Relaxed structures from a DFT study of interstitial As in PbS (Fm-3m)

They can include metastable forms and reference structures, such as a clean host or a free molecule. Learned potentials proposed many of the starting structures, and made any amorphous part.

A periodic cell (AsPb64S64, atomic moments summing to 0.6 μB), relaxed in r2SCAN+rVV10:
129
Lattice="-11.8838 0 11.8838 0 11.8838 11.8838 -11.8838 11.8838 0" pbc="T T T"
S -5.828 5.934 2.914
Pb -2.968 0.005 2.963
S -2.953 2.949 2.951
Pb -5.942 2.998 2.999
Pb -11.895 8.925 2.984
S -8.911 8.851 3.004
Pb -5.924 8.871 2.968
S -11.863 11.876 2.963
As -8.257 5.304 5.288
S -5.852 2.903 5.936
S -2.71 5.908 5.897
Pb -14.851 8.922 5.943
S -5.993 8.913 5.945
S -11.953 8.952 5.933
Pb -8.881 9.183 5.899
Pb -17.794 11.887 5.935
S -14.831 11.869 5.933
Pb -11.893 11.898 5.939
S -8.888 12.037 5.944
Pb -14.831 14.846 5.928
S -11.829 14.845 5.93
Pb -5.663 6.042 6.029
S -9.444 6.563 6.596
Pb -11.891 2.984 8.921
S -8.916 3.021 8.876
Pb -5.931 2.965 8.875
Pb -14.847 5.935 8.929
S -6.011 5.945 8.905
Pb -17.808 8.905 8.909
S -14.846 8.918 8.918
Pb -11.859 8.888 8.892
Pb -5.973 8.929 8.931
S -2.966 8.909 8.906
Pb -0.007 8.92 8.914
S -17.827 11.884 8.908
Pb -14.84 11.875 8.911
S -11.888 11.875 8.909
Pb -8.906 11.897 8.932
S -5.933 11.885 8.909
Pb -11.869 14.843 8.896
S -14.849 14.858 8.903
S -8.906 14.899 8.873
Pb -14.81 17.818 8.905
S -11.927 17.82 8.923
S -11.963 5.929 8.951
S -8.911 9.005 8.991
Pb -8.876 5.892 9.208
S -8.898 17.813 11.727
Pb -11.903 17.819 11.841
Pb -14.845 2.963 11.882
S -11.868 2.962 11.877
Pb -17.785 5.937 11.893
S -14.832 5.933 11.866
Pb -11.894 5.935 11.898
S -17.822 8.906 11.884
Pb -14.839 8.909 11.876
S -11.884 8.903 11.877
Pb -8.907 8.928 11.9
S -5.936 8.906 11.887
Pb -2.962 8.914 11.873
S -20.785 11.879 11.876
Pb -17.805 11.88 11.881
S -14.842 11.874 11.876
Pb -11.884 11.871 11.875
S -8.903 11.872 11.875
Pb -5.923 11.89 11.891
S -2.956 11.877 11.873
Pb -20.784 14.832 11.913
S -17.814 14.843 11.874
Pb -14.845 14.84 11.873
S -11.873 14.844 11.873
Pb -8.898 14.823 11.871
S -5.922 14.846 11.88
Pb -17.799 17.819 11.913
S -14.837 17.815 11.854
S -11.878 20.793 11.876
S -8.889 5.937 12.053
Pb -9.005 17.895 14.564
Pb -14.833 5.933 14.846
S -11.812 5.929 14.847
Pb -11.867 8.894 14.845
Pb -20.785 11.914 14.838
S -17.809 11.87 14.845
Pb -14.845 11.873 14.845
S -11.871 11.871 14.847
Pb -8.899 11.867 14.829
S -5.918 11.877 14.845
S -8.901 14.747 14.77
S -20.78 14.799 14.814
Pb -17.795 14.833 14.842
S -14.836 14.839 14.843
Pb -11.842 14.835 14.837
S -17.753 17.811 14.837
Pb -14.865 17.818 14.848
S -11.821 17.819 14.846
S -14.846 20.778 14.848
S -14.843 8.905 14.854
S -8.904 8.859 14.888
Pb -23.758 14.857 14.854
Pb -20.779 17.824 14.907
Pb -17.822 20.8 14.867
Pb -14.803 8.912 17.816
S -11.914 8.924 17.818
S -8.894 11.702 17.808
Pb -11.893 11.844 17.82
Pb -17.8 11.916 17.822
S -14.831 11.859 17.816
S -17.772 14.829 17.817
Pb -14.863 14.839 17.82
Pb -20.781 14.897 17.827
S -11.846 14.853 17.822
Pb -23.696 17.81 17.812
S -20.712 17.813 17.83
Pb -17.826 17.832 17.834
S -14.935 17.813 17.823
Pb -12.071 17.806 17.805
Pb -20.77 20.75 17.82
S -17.85 20.778 17.826
Pb -9.004 14.576 17.883
Pb -20.767 17.821 20.75
Pb -14.845 11.876 20.796
S -11.88 11.88 20.792
S -14.848 14.846 20.782
Pb -17.818 14.864 20.802
S -17.853 17.826 20.784
S -20.793 20.843 20.829
Pb -20.785 23.737 20.804
Pb -20.786 20.817 23.731
Pb -11.884 11.882 23.761

A periodic cell (AsPb64S64, atomic moments summing to 0.7 μB), relaxed in r2SCAN+rVV10:
129
Lattice="-11.8838 0 11.8838 0 11.8838 11.8838 -11.8838 11.8838 0" pbc="T T T"
Pb -2.959 2.966 0.013
S -5.925 5.955 2.945
Pb -2.964 0.056 3.022
S -2.96 2.977 2.974
Pb -11.802 8.913 3.023
S -8.935 8.919 2.996
S -11.857 11.886 2.982
S -5.916 8.911 5.733
S -5.936 2.957 5.924
S -8.916 5.943 5.919
Pb -5.939 5.905 5.9
S -11.868 8.909 5.931
Pb -8.96 8.912 5.866
Pb -11.881 11.908 5.944
S -8.918 11.885 5.92
S -11.875 14.854 5.94
Pb -11.877 17.819 5.94
S -2.968 5.926 5.963
Pb -14.845 8.909 6.02
Pb -17.823 11.902 5.974
S -14.851 11.874 5.983
Pb -14.852 14.871 5.969
Pb -6.207 9.026 8.502
S -5.988 5.85 8.827
S -2.857 8.886 8.806
S -6.012 11.867 8.817
S -8.914 2.962 8.912
Pb -5.948 2.989 8.9
S -11.906 5.929 8.912
Pb -8.918 5.903 8.901
Pb -2.993 6.001 8.942
S -14.828 8.898 8.893
Pb -11.956 8.91 8.91
S -17.844 11.839 8.905
Pb -3 11.795 8.948
Pb -20.788 11.878 8.914
Pb -14.868 11.907 8.932
S -11.918 11.874 8.915
Pb -8.958 11.939 8.911
Pb -5.949 14.849 8.906
S -14.843 14.856 8.909
Pb -11.905 14.871 8.916
S -8.908 14.86 8.907
S -11.898 17.809 8.915
Pb -17.827 8.908 8.97
S -8.939 8.918 8.951
As -5.006 8.72 10.954
S -8.931 5.973 11.848
Pb -5.848 6.019 11.797
Pb -9.211 8.893 11.841
S -11.86 2.972 11.883
Pb -8.878 3.007 11.871
S -14.855 5.887 11.901
Pb -11.899 5.922 11.879
Pb -20.711 8.917 11.866
S -17.814 8.902 11.879
Pb -14.904 8.908 11.891
S -12.051 8.901 11.878
S -14.841 11.839 11.909
Pb -5.931 11.839 11.88
Pb -23.692 11.941 11.888
S -20.748 11.921 11.873
Pb -17.808 11.924 11.871
Pb -11.909 11.902 11.888
S -8.92 11.921 11.86
S -11.859 14.842 11.883
Pb -8.897 14.837 11.877
S -5.928 14.811 11.876
S -17.793 14.873 11.857
Pb -14.836 14.874 11.896
S -14.762 17.735 11.937
Pb -11.836 17.79 11.886
S -8.88 17.838 11.872
Pb -5.931 17.796 11.879
S -11.669 20.796 11.862
S -2.869 11.868 11.961
Pb -14.438 20.91 12.157
S -6.554 9.089 12.504
Pb -8.877 5.982 14.825
Pb -17.803 8.916 14.775
S -14.878 8.909 14.809
Pb -20.783 11.922 14.846
S -17.809 11.922 14.811
Pb -8.891 11.86 14.837
Pb -5.93 14.837 14.845
Pb -17.807 14.889 14.826
Pb -8.896 17.801 14.844
Pb -14.85 5.947 14.853
S -11.862 5.943 14.857
Pb -11.892 8.911 14.878
S -8.972 8.922 14.916
Pb -14.851 11.877 14.852
S -11.87 11.887 14.858
S -5.913 11.923 14.868
S -14.849 14.848 14.863
Pb -11.867 14.844 14.859
Pb -23.748 14.872 14.86
S -20.788 14.87 14.851
S -8.911 14.852 14.858
Pb -14.837 17.787 14.866
S -11.856 17.828 14.863
S -17.785 17.858 14.88
S -14.891 20.804 14.889
Pb -17.777 20.776 15.16
Pb -14.831 8.906 17.822
S -11.863 8.909 17.81
Pb -8.931 8.911 17.84
Pb -17.825 11.941 17.757
Pb -11.884 11.887 17.832
S -8.91 11.886 17.817
Pb -14.849 14.835 17.848
S -11.877 14.847 17.824
Pb -8.912 14.844 17.815
Pb -20.796 14.872 17.812
S -17.819 14.854 17.808
S -20.794 17.826 17.809
Pb -17.816 17.804 17.848
Pb -11.881 17.799 17.829
S -14.852 11.874 17.861
S -14.848 17.813 17.855
S -17.814 20.783 18.001
Pb -11.874 8.906 20.779
S -11.913 11.874 20.8
S -14.85 14.821 20.8
Pb -11.9 14.837 20.797
Pb -20.789 17.831 20.797
S -17.836 17.771 20.804
Pb -14.858 17.784 20.806
S -20.744 20.792 20.822

A periodic cell (AsPb27S27, charge +2, atomic moments summing to 0.6 μB), relaxed in r2SCAN+rVV10 with forces of up to 0.18 eV/Å left:
55
Lattice="8.9129 0 -8.9129 0 8.9129 -8.9129 8.9129 8.9129 0" pbc="T T T"
S 12.175 11.446 -15.177
S 8.957 8.967 -14.902
Pb 14.86 17.801 -14.853
S 14.798 14.86 -14.831
As 10.852 12.637 -13.953
S 8.996 5.941 -11.938
Pb 5.975 6.008 -11.861
Pb 8.934 8.941 -11.902
S 5.983 8.951 -11.883
S 11.931 9.054 -11.916
Pb 6.008 11.909 -11.867
S 8.875 11.878 -11.87
S 14.877 11.911 -11.852
Pb 3.024 8.921 -11.838
S 11.989 15.016 -11.78
Pb 12.125 11.827 -11.562
S 8.975 2.966 -9.012
Pb 2.998 6.014 -8.962
Pb 8.9 5.981 -8.965
Pb 8.886 11.888 -8.984
Pb 5.961 2.984 -8.944
S 5.98 5.939 -8.896
S 2.997 8.928 -8.91
Pb 5.965 8.928 -8.918
S 8.946 8.92 -8.947
Pb 11.905 8.887 -8.95
S 14.873 8.93 -8.901
S 5.965 11.889 -8.882
S 11.936 11.882 -8.877
S 8.955 14.852 -8.948
S 11.923 5.929 -8.85
Pb 8.522 2.788 -6.284
Pb 5.983 5.991 -5.972
S 8.827 6.065 -6.003
Pb 11.991 6.203 -6.04
Pb 8.877 8.901 -5.986
S 11.906 8.931 -5.959
Pb 6.111 11.902 -5.95
S 8.986 11.947 -5.975
Pb 8.908 14.847 -5.989
S 5.82 2.981 -5.895
S 2.911 5.799 -5.879
Pb 2.978 8.674 -5.929
S 5.947 8.93 -5.935
Pb 11.861 11.883 -5.934
S 2.954 3.085 -3.059
Pb 2.982 5.96 -2.985
S 6.005 5.968 -2.953
Pb 8.932 5.972 -3.017
Pb 6.011 8.889 -2.971
S 8.961 8.925 -3.011
Pb 8.959 11.911 -3.048
Pb 2.981 2.989 -0.2
Pb 8.929 8.859 -0.099
Pb 5.98 5.963 -0.045

A periodic cell (AsPb27S27, atomic moments summing to 0.7 μB), relaxed in r2SCAN+rVV10 with forces of up to 0.16 eV/Å left:
55
Lattice="8.9129 0 -8.9129 0 8.9129 -8.9129 8.9129 8.9129 0" pbc="T T T"
Pb 8.938 8.938 -17.611
Pb 8.914 11.841 -14.88
S 11.927 11.885 -14.859
S 8.986 8.911 -14.796
S 14.881 14.835 -14.837
S 9.036 11.727 -11.988
Pb 8.969 14.557 -11.98
Pb 8.945 8.872 -11.921
S 11.839 8.886 -11.918
Pb 14.658 8.924 -11.914
Pb 11.889 11.839 -11.916
S 14.901 11.912 -11.857
S 11.855 14.822 -11.876
Pb 14.831 14.885 -11.906
Pb 8.753 3.227 -11.75
S 8.895 6.004 -11.837
Pb 3.239 8.839 -11.808
S 6.123 8.945 -11.847
S 8.894 8.952 -9.093
S 8.921 2.999 -8.954
S 5.964 5.928 -8.905
S 11.901 5.921 -8.909
Pb 8.905 5.973 -8.929
S 2.952 8.899 -8.933
Pb 5.951 8.915 -8.942
Pb 11.903 8.907 -8.902
S 14.819 8.899 -8.86
S 5.936 11.876 -8.879
Pb 8.906 11.9 -8.923
S 11.899 11.877 -8.91
Pb 14.806 11.887 -8.888
Pb 11.86 14.833 -8.91
S 8.929 14.839 -8.836
Pb 8.802 8.816 -6.239
S 8.949 11.934 -6.094
Pb 5.903 5.912 -5.958
Pb 11.901 5.928 -5.986
S 11.988 8.91 -6.015
Pb 14.827 8.902 -5.974
Pb 5.953 11.875 -5.982
Pb 8.906 14.805 -5.993
S 5.978 2.971 -5.932
S 3.012 5.932 -5.949
S 8.942 5.923 -5.894
Pb 2.962 8.896 -5.94
S 5.986 8.899 -5.909
Pb 11.853 11.84 -5.943
As 9.562 9.603 -3.662
S 3.142 3.006 -2.968
Pb 5.944 2.983 -2.988
Pb 3.002 5.896 -2.996
S 5.892 5.917 -2.96
S 8.397 8.265 -2.428
Pb 2.993 2.97 -0.041
Pb 5.946 5.958 -0.036

A periodic cell (AsPb64S64, atomic moments summing to 0.6 μB), relaxed in r2SCAN+rVV10:
129
Lattice="-11.8838 0 11.8838 0 11.8838 11.8838 -11.8838 11.8838 0" pbc="T T T"
Pb -5.95 2.983 2.967
S -2.966 2.985 2.959
Pb -8.914 5.949 2.964
S -5.943 5.951 2.968
Pb -11.868 8.92 2.994
S -8.9 8.923 2.952
Pb -14.848 11.903 2.994
S -11.876 11.896 2.959
S -5.934 2.972 5.935
S -8.919 5.953 5.937
S -11.844 8.922 5.913
Pb -8.94 8.92 5.925
S -5.931 8.914 5.949
S -14.842 11.917 5.882
Pb -11.863 11.896 5.919
S -8.901 11.896 5.931
Pb -14.851 14.823 5.916
S -11.878 14.865 5.932
Pb -5.966 5.93 5.962
S -2.979 5.967 6
Pb -14.849 8.912 5.97
As -2.344 9.578 8.256
Pb -8.892 0.018 8.898
Pb -11.85 2.981 8.902
S -8.897 2.984 8.905
Pb -5.96 2.955 8.907
Pb -8.924 5.934 8.911
S -6.034 5.893 8.907
Pb -14.845 5.996 8.9
S -11.928 5.965 8.913
Pb -17.77 8.924 8.895
S -14.798 8.904 8.875
Pb -11.901 8.911 8.908
S -9.014 8.915 8.907
Pb -6.149 8.949 8.885
Pb -14.845 11.829 8.901
S -17.761 11.88 8.903
S -11.825 11.906 8.901
Pb -8.937 11.901 8.903
S -5.892 11.9 8.915
S -14.839 14.683 8.9
Pb -11.864 14.824 8.904
S -8.905 14.874 8.905
Pb -14.817 17.528 8.863
S -11.95 17.833 8.915
S -3.524 8.255 9.511
Pb -14.841 8.923 11.824
S -14.847 11.87 11.821
S -2.975 11.883 11.823
Pb -14.852 3.017 11.904
S -11.883 2.981 11.876
Pb -8.906 2.982 11.882
S -14.858 5.928 11.924
S -8.916 5.945 11.892
Pb -11.877 5.956 11.875
Pb -5.927 5.967 11.863
Pb -20.761 8.924 11.88
S -17.856 8.922 11.899
S -11.904 8.92 11.855
Pb -8.924 8.919 11.895
S -6.007 8.928 11.934
S -20.789 11.891 11.876
Pb -17.811 11.895 11.862
Pb -11.885 11.88 11.88
S -8.912 11.897 11.869
Pb -5.962 11.882 11.898
Pb -14.853 14.84 11.899
S -17.828 14.862 11.88
S -11.882 14.858 11.875
Pb -8.915 14.868 11.885
S -5.942 14.867 11.88
Pb -11.917 17.82 11.898
S -8.916 17.835 11.881
Pb -5.957 17.832 11.89
S -11.919 20.803 11.881
S -14.855 17.766 11.977
Pb -14.828 20.843 12.127
S -14.838 8.942 14.643
Pb -11.871 2.978 14.848
Pb -14.854 5.943 14.816
Pb -8.909 5.95 14.846
Pb -17.841 8.923 14.806
Pb -11.867 8.924 14.845
S -8.902 8.923 14.842
Pb -20.791 11.895 14.844
S -17.821 11.893 14.845
Pb -14.845 11.907 14.831
S -11.867 11.899 14.842
S -20.791 14.866 14.846
Pb -17.831 14.866 14.843
S -14.851 14.867 14.838
S -8.909 14.865 14.847
S -11.891 5.95 14.852
Pb -5.959 8.918 14.866
Pb -8.916 11.893 14.854
S -5.93 11.896 14.852
Pb -11.874 14.856 14.853
S -17.836 17.831 14.855
Pb -14.858 17.814 14.864
S -11.883 17.835 14.858
S -14.846 20.797 14.982
Pb -14.969 8.841 17.543
S -14.846 11.969 17.716
Pb -11.88 5.979 17.817
S -11.805 8.922 17.76
Pb -8.905 8.924 17.809
Pb -17.792 11.9 17.805
Pb -11.898 11.867 17.836
S -8.9 11.901 17.805
Pb -5.942 11.88 17.823
Pb -20.795 14.862 17.811
S -17.822 14.865 17.819
Pb -14.849 14.866 17.786
S -11.872 14.866 17.812
Pb -8.916 14.854 17.814
S -20.797 17.834 17.83
Pb -17.821 17.841 17.815
Pb -11.893 17.826 17.831
S -17.784 20.804 17.834
S -14.856 17.859 17.87
S -11.774 11.958 20.788
Pb -17.856 14.905 20.789
S -14.846 15.005 20.781
Pb -20.768 17.835 20.79
S -17.87 17.821 20.796
S -20.572 20.832 20.769
Pb -14.95 12.182 20.872
Pb -23.513 20.731 20.885
Pb -11.87 11.898 23.726

A periodic cell (AsPb27S27, charge +2, atomic moments summing to 0.6 μB), relaxed in r2SCAN+rVV10 with forces of up to 0.15 eV/Å left:
55
Lattice="8.9129 0 -8.9129 0 8.9129 -8.9129 8.9129 8.9129 0" pbc="T T T"
Pb 9.326 9.099 -17.481
S 11.916 11.862 -14.869
Pb 14.875 11.961 -14.887
Pb 11.903 14.84 -14.854
S 14.884 14.875 -14.88
S 8.935 8.922 -14.822
Pb 8.942 11.964 -14.789
Pb 5.972 8.889 -14.695
Pb 14.542 9.072 -12.265
Pb 5.967 5.921 -11.877
S 8.893 5.937 -11.858
S 11.879 8.913 -11.895
S 14.834 11.746 -11.91
S 8.91 11.883 -11.863
Pb 11.834 11.956 -11.903
Pb 8.915 14.822 -11.862
S 11.871 14.847 -11.903
S 6.032 8.771 -11.774
Pb 8.896 8.883 -11.848
As 16.054 8.395 -10.077
S 8.829 8.788 -8.978
S 3.017 8.938 -8.951
S 8.962 2.855 -8.868
Pb 11.935 3.046 -8.924
Pb 5.957 3.107 -8.913
Pb 8.922 5.928 -8.918
S 5.973 6.039 -8.93
S 11.917 5.959 -8.936
Pb 5.98 8.893 -8.933
Pb 11.747 8.885 -8.922
S 5.977 11.913 -8.928
Pb 8.966 11.887 -8.893
S 11.926 11.89 -8.926
Pb 5.965 14.711 -8.924
S 8.994 14.676 -8.857
Pb 11.874 14.797 -8.91
S 14.582 9.197 -8.617
Pb 2.997 2.978 -5.958
S 5.974 2.976 -5.962
S 2.997 5.95 -5.961
S 5.988 8.942 -5.966
S 11.931 8.914 -5.981
Pb 5.955 5.878 -5.914
S 8.94 5.939 -5.923
Pb 2.995 8.902 -5.943
Pb 8.982 8.9 -5.925
S 8.94 11.877 -5.915
Pb 8.956 14.79 -5.929
S 9.075 8.923 -3.112
S 2.966 2.959 -2.979
Pb 5.931 2.96 -3.014
S 5.89 5.747 -3.039
Pb 2.978 5.868 -2.999
Pb 11.885 8.898 -3.022
Pb 8.938 11.845 -2.981

A periodic cell (AsPb64S64, charge +2, atomic moments summing to 0.6 μB), relaxed in r2SCAN+rVV10:
129
Lattice="-11.8838 0 11.8838 0 11.8838 11.8838 -11.8838 11.8838 0" pbc="T T T"
S -5.932 5.952 2.946
Pb -5.943 2.968 2.981
S -2.966 2.967 2.969
Pb -2.968 5.94 2.978
S -8.905 8.908 2.964
Pb -14.852 11.945 3.032
S -11.873 11.875 2.978
Pb -11.875 14.862 2.986
Pb -11.805 8.903 3.053
S -5.944 2.946 5.941
S -8.919 5.934 5.927
Pb -5.95 5.872 5.94
S -11.889 8.899 5.949
Pb -8.994 8.902 5.865
S -5.949 8.91 5.868
Pb -11.888 11.905 5.946
S -8.918 11.874 5.933
S -11.885 14.844 5.944
Pb -8.928 14.862 5.934
Pb -11.882 17.805 5.942
S -2.972 5.919 5.961
Pb -14.83 8.898 6.009
Pb -17.832 11.888 5.963
S -14.861 11.863 5.968
Pb -14.849 14.857 5.959
Pb -6.253 9.09 8.512
S -5.989 5.836 8.844
S -2.822 8.9 8.768
S -8.913 2.948 8.911
Pb -5.953 2.97 8.886
S -11.906 5.925 8.918
Pb -8.912 5.88 8.892
Pb -17.823 8.9 8.931
S -14.813 8.897 8.876
Pb -11.949 8.899 8.892
S -8.926 8.91 8.9
S -17.835 11.81 8.909
S -5.984 11.809 8.874
Pb -2.964 11.817 8.909
Pb -14.863 11.893 8.921
S -11.909 11.862 8.92
Pb -8.975 11.947 8.911
S -14.846 14.85 8.907
Pb -11.9 14.857 8.908
S -8.907 14.85 8.909
Pb -14.858 17.809 8.917
S -11.902 17.801 8.916
Pb -8.918 17.824 8.911
As -4.843 8.361 10.781
Pb -11.82 0.069 11.887
Pb -14.843 2.997 11.894
S -11.884 2.965 11.887
Pb -8.921 2.962 11.878
S -14.844 5.875 11.896
Pb -11.904 5.913 11.882
S -8.897 5.953 11.869
Pb -20.737 8.901 11.896
S -17.855 8.92 11.919
Pb -14.871 8.905 11.886
S -11.991 8.892 11.885
Pb -9.134 8.892 11.864
S -14.849 11.815 11.895
S -2.932 11.805 11.927
S -20.774 11.886 11.876
Pb -17.819 11.879 11.877
Pb -11.905 11.888 11.892
S -8.908 11.894 11.879
Pb -5.963 11.989 11.908
S -17.823 14.83 11.884
S -11.88 14.831 11.887
Pb -14.826 14.856 11.897
Pb -8.921 14.852 11.886
S -5.95 14.89 11.894
Pb -17.847 17.637 11.906
S -14.782 17.724 11.932
Pb -11.878 17.757 11.894
S -8.885 17.836 11.875
Pb -5.947 17.797 11.892
S -11.802 20.796 11.893
S -6.302 9.114 12.245
Pb -14.451 20.963 12.195
Pb -17.835 8.904 14.799
S -14.854 8.896 14.785
S -8.896 8.908 14.839
S -17.816 11.886 14.833
Pb -8.906 11.87 14.849
S -20.79 14.853 14.849
S -17.809 17.837 14.843
S -11.876 5.938 14.855
Pb -8.908 5.948 14.851
Pb -11.891 8.901 14.873
Pb -20.796 11.911 14.854
Pb -14.844 11.865 14.855
S -11.881 11.871 14.856
S -5.935 11.892 14.852
Pb -17.819 14.845 14.864
S -14.852 14.833 14.858
Pb -11.876 14.834 14.867
S -8.91 14.847 14.853
Pb -14.831 17.763 14.855
S -11.868 17.819 14.862
Pb -8.906 17.788 14.851
S -14.842 20.796 14.873
Pb -17.802 20.772 15.076
Pb -14.818 8.898 17.815
S -11.872 8.899 17.817
S -14.857 11.866 17.843
Pb -11.886 11.881 17.829
S -8.913 11.87 17.825
Pb -17.828 11.954 17.762
S -17.827 14.848 17.829
Pb -14.843 14.835 17.841
S -11.883 14.838 17.826
Pb -8.925 14.834 17.819
S -20.796 17.821 17.819
Pb -17.823 17.795 17.847
S -14.859 17.811 17.849
Pb -11.89 17.781 17.834
Pb -20.813 20.784 17.834
S -17.825 20.776 17.934
Pb -11.869 8.896 20.764
S -11.899 11.864 20.8
S -14.852 14.831 20.797
Pb -11.898 14.835 20.787
Pb -17.834 14.88 20.786
S -17.838 17.758 20.788
Pb -14.849 17.775 20.792
S -20.721 20.778 20.796
Pb -20.795 23.749 20.788

A periodic cell (AsPb27S27, charge -1), relaxed in r2SCAN+rVV10:
55
Lattice="8.9129 0 -8.9129 0 8.9129 -8.9129 8.9129 8.9129 0" pbc="T T T"
S 8.868 8.942 -14.913
S 11.883 11.885 -14.888
S 14.831 14.832 -14.886
Pb 11.913 14.865 -14.835
Pb 6.034 8.848 -14.572
S 8.942 5.934 -11.959
S 14.843 11.985 -11.964
Pb 6.002 5.976 -11.86
S 11.947 8.94 -11.873
Pb 8.928 8.957 -11.88
S 8.937 11.906 -11.943
Pb 11.904 11.918 -11.864
Pb 8.947 14.91 -11.858
S 11.898 14.86 -11.92
S 6.011 8.963 -11.775
As 15.382 8.433 -9.433
Pb 6.105 3.057 -9.057
S 5.98 5.86 -8.987
Pb 11.59 8.82 -9.015
S 8.787 8.958 -9.001
S 11.767 11.93 -8.967
S 8.997 14.86 -8.994
S 8.963 3.074 -8.947
Pb 2.997 5.912 -8.908
S 11.913 5.902 -8.949
Pb 8.935 5.97 -8.911
S 3.083 8.88 -8.895
Pb 5.929 8.864 -8.902
S 5.898 11.723 -8.914
Pb 3.043 11.851 -8.902
Pb 8.942 11.94 -8.923
Pb 0.216 9.049 -8.85
Pb 5.948 14.672 -8.83
S 14.024 9.529 -8.109
S 5.872 8.899 -6.067
Pb 0.058 5.949 -5.959
S 2.937 5.905 -5.955
S 8.905 5.946 -6.008
Pb 3.015 8.9 -5.981
Pb 11.965 11.845 -5.988
Pb 5.954 11.854 -5.993
S 8.922 11.923 -5.977
S 5.967 3.028 -5.865
Pb 8.924 3.009 -5.927
Pb 5.987 5.917 -5.937
Pb 8.937 8.931 -5.915
S 11.761 8.902 -5.852
Pb 5.928 9.039 -3.188
S 5.981 5.949 -3.094
S 8.989 8.905 -3.055
Pb 0.08 3.009 -3.014
S 2.977 3.008 -3.024
Pb 5.989 3.024 -2.983
Pb 3.071 5.95 -2.978
Pb 11.88 8.923 -2.981

A periodic cell (AsPb27S27, charge +3), relaxed in HSE06 with forces of up to 0.30 eV/Å left:
55
Lattice="8.9129 0 -8.9129 0 8.9129 -8.9129 8.9129 8.9129 0" pbc="T T T"
S 8.762 9.057 -15.132
S 11.865 11.905 -14.824
Pb 14.806 11.942 -14.807
Pb 17.78 14.798 -14.84
Pb 11.9 14.852 -14.779
S 14.83 14.861 -14.837
Pb 11.852 5.965 -11.856
S 5.9 8.956 -11.858
S 8.87 11.934 -11.871
Pb 11.897 11.949 -11.896
S 14.823 11.903 -11.867
Pb 17.786 11.915 -11.949
S 11.941 14.849 -11.932
Pb 14.778 14.849 -11.901
S 8.951 6.02 -11.819
Pb 8.993 8.857 -11.837
S 11.812 8.925 -11.812
Pb 10.007 16.615 -10.021
S 9.061 8.728 -9.061
Pb 8.993 5.969 -8.992
Pb 11.834 8.855 -8.994
Pb 5.841 3.085 -8.886
S 5.921 5.979 -8.884
S 11.817 6.017 -8.946
Pb 5.919 8.944 -8.906
Pb 3.034 11.91 -8.877
S 5.89 11.943 -8.891
Pb 8.904 11.862 -8.907
S 11.871 11.936 -8.869
Pb 5.927 14.797 -8.871
S 8.804 2.604 -8.806
S 3.174 9.116 -8.774
S 15.146 9.054 -8.767
Pb 3.216 5.753 -8.725
S 8.703 14.566 -8.7
As 8.418 0.451 -8.409
S 2.968 5.95 -5.956
Pb 2.969 3.022 -5.888
S 5.924 2.984 -5.927
Pb 5.888 5.952 -5.894
S 8.879 5.986 -5.928
S 5.883 8.928 -5.888
Pb 8.903 8.947 -5.921
Pb 3.037 8.964 -5.942
S 11.853 8.959 -5.898
S 8.888 11.944 -5.892
Pb 5.814 0.038 -5.816
Pb 8.884 3.088 -5.842
Pb 3.161 0.147 -3.16
Pb 8.719 5.751 -3.222
S 8.769 9.128 -3.176
S 2.954 2.983 -2.955
Pb 5.885 3.018 -2.973
S 5.96 5.947 -2.973
Pb 5.938 8.965 -3.04

A periodic cell (AsPb27S27, charge +2, net moment 1 μB), relaxed in HSE06:
55
Lattice="8.9129 0 -8.9129 0 8.9129 -8.9129 8.9129 8.9129 0" pbc="T T T"
S 11.768 11.728 -14.966
S 8.859 8.873 -14.898
Pb 8.909 11.809 -14.909
S 14.935 14.915 -14.857
As 13.791 13.909 -12.947
S 9.082 5.892 -12.019
S 11.864 8.91 -11.933
S 5.899 9.02 -11.922
Pb 9.022 8.981 -11.907
Pb 11.743 11.723 -11.868
S 8.908 11.838 -11.931
S 14.89 11.948 -11.857
S 11.883 14.922 -11.804
Pb 6.511 6.436 -11.322
S 8.861 2.948 -8.964
S 2.928 8.875 -8.966
S 8.857 8.881 -8.968
S 11.831 11.83 -8.992
S 8.841 14.837 -8.982
Pb 5.928 2.947 -8.875
S 11.802 5.905 -8.925
Pb 11.874 8.919 -8.893
S 14.81 8.884 -8.948
Pb 2.921 11.812 -8.916
S 5.895 11.844 -8.921
Pb 8.924 11.857 -8.904
Pb 11.841 14.821 -8.89
Pb 8.91 17.808 -8.916
Pb 8.984 5.913 -8.847
Pb 5.921 8.988 -8.804
S 5.805 5.899 -8.747
Pb 11.686 5.93 -6.141
Pb 5.961 11.725 -6.084
S 8.902 5.902 -6.024
S 11.831 8.806 -5.994
Pb 2.921 8.88 -5.993
S 5.891 8.908 -5.961
Pb 8.933 8.918 -5.954
S 8.833 11.828 -5.995
Pb 8.938 14.821 -5.982
Pb 5.941 0.021 -5.946
S 5.861 2.971 -5.927
S 2.979 5.842 -5.936
Pb 5.899 5.913 -5.882
Pb 11.881 11.85 -5.947
S 2.99 2.972 -3.051
Pb 2.966 0.021 -2.973
Pb 0.039 2.948 -2.986
Pb 5.94 3.013 -2.973
Pb 3.03 5.911 -3.014
Pb 8.898 5.948 -2.965
S 8.879 8.883 -3.015
S 5.987 5.998 -2.925
Pb 5.976 8.911 -2.938
Pb 5.949 5.951 -0.015
